Sc$_5$Si$_3$ [P6$_3$/mcm, #193] by RPBE => formation energy -0.74 eV per atom [lab value: formation enthalpy = -719.1 kJ/mol (solute-solvent drop calorimetry at 1473 K)]
Na$_6$Si$_3$OS$_8$ [P2$_1$/c, #14] by optB86b-vdW => formation energy -1.26 eV per atom
trirutile CoSb$_2$O$_6$ by revTPSS => net magnetic moment 0.34 μB per atom
Li$_3$NiCoMnO$_6$ [C2, #5] by B3LYP => spin moment of Ni 1.65 μB, spin moment of Mn 2.61 μB
L12 TaRh$_3$ by HSE06 => lattice constant a 3.844 Å [lab value: a = 3.86 Å]
half-Heusler TiPtSn by PBE0 => volume 19.5 Å³ per atom [lab value: volume = 19.48 Å³/atom (diffraction)]
cubic RbBH4 [F-43m] by rev-vdW-DF2 => calculated least direct gap 5.92 eV
double perovskite Ba$_2$YTaO$_6$ [Fm$\bar{3}$m, #225] by r2SCAN+rVV10 => cohesive energy 6.97 eV per atom
Be [P6$_3$/mmc, #194] by r2SCAN+D4 => lattice constant a 2.256 Å, lattice constant c 3.564 Å [lab value: a = 2.29, c = 3.58 Å (hexagonal)]
titanite-type CaSi2O5 [C2/c] by B3LYP => formation energy -3.05 eV per atom [lab value: CaSi2O5 (P-1): formation enthalpy = -2483 kJ/mol (by high-temperature oxide melt calorimetry)]
Ti5Ge3 [P63/mcm] by BEEF-vdW => volume 16.2 Å³ per atom [lab value: volume = 16.06 Å³/atom (diffraction)]
CsGdZnTe$_3$ [Cmcm, #63] by r2SCAN0 => volume 37.4 Å³ per atom [lab value: volume = 35.98 Å³/atom (153 K, diffraction)]